DFT results

ZnAl2Se4, free-standing 2D crystal by revPBE → lowest Γ-point phonon frequency excluding acoustic modes (imaginary reported as negative) 30.55 cm-1
CaCl2 [Fm-3m], (001) in-plane biaxial strain of +3% by DFT (PBEsol) → lowest Γ-point phonon frequency excluding acoustic modes (imaginary reported as negative) 133.7 cm-1, mean clamped-ion dielectric constant 3.149, static refractive index n(0) averaged over directions 1.775, birefringence (n_e − n_o) -0.005; vs lab value: unstrained CaCl2 (phase not stated): refractive index 1.52 (orthorhombic)
2H-WS2 [P6_3/mmc] by DFT-LDA → lowest Γ-point phonon frequency excluding acoustic modes (imaginary reported as negative) 28.69 cm-1
NdCoAuSi3 [P-6m2] by MACE-MPA-0 (machine-learned potential) (remark: not the ground state) → lowest Γ-point phonon frequency excluding acoustic modes (imaginary reported as negative) -83.37 cm-1
ScAlPAs [Cc] by PET-OMat-S (machine-learned potential) → lowest Γ-point phonon frequency excluding acoustic modes (imaginary reported as negative) 84.79 cm-1
Na2LiSbO4 [P-6m2], under biaxial strain of +1% in the (0001) plane, other dimensions fixed by MACE-MPA-0 (machine-learned potential) → lowest Γ-point phonon frequency excluding acoustic modes (imaginary reported as negative) 95.10 cm-1
Al2HgSn [Cm] by MACE-MPA-0 (machine-learned potential) (remark: doubtful) → lowest Γ-point phonon frequency excluding acoustic modes (imaginary reported as negative) 28.74 cm-1
Li4AgInGe2 [R-3m] by PET-OMat-S (machine-learned potential) → lowest Γ-point phonon frequency excluding acoustic modes (imaginary reported as negative) 50.93 cm-1
BaPtZnGa [R3m] by PET-OMAD-S (machine-learned potential) → lowest Γ-point phonon frequency excluding acoustic modes (imaginary reported as negative) 56.26 cm-1
sulvanite-type Cu3TaS4 by r²SCAN+D3(BJ)-ATM → lowest Γ-point phonon frequency excluding acoustic modes (imaginary reported as negative) 85.39 cm-1, mean clamped-ion dielectric constant 5.946, static refractive index n(0) averaged over directions 2.438, birefringence (n_e − n_o) 0.000; vs lab value: Cu3TaS4 (P-43m): refractive index 2.45 (film, at 477 nm, optical interference fringes)
ordered Ga0.125Al0.875As [P-4m2], (001) in-plane biaxial strain of +3% by DFT (PBEsol) → lowest Γ-point phonon frequency excluding acoustic modes (imaginary reported as negative) 80.62 cm-1
PbZrO3 [P4mm] by DFT (PBEsol) → lowest Γ-point phonon frequency excluding acoustic modes (imaginary reported as negative) -54.02 cm-1